BaMg2Pb2 in I4/mmm, no. 139
functional: r2SCAN
mean atomic volume: 31 Å^3/atom
observed: BaMg2Pb2 (P4/nmm): volume = 30.27 Å³/atom (diffraction)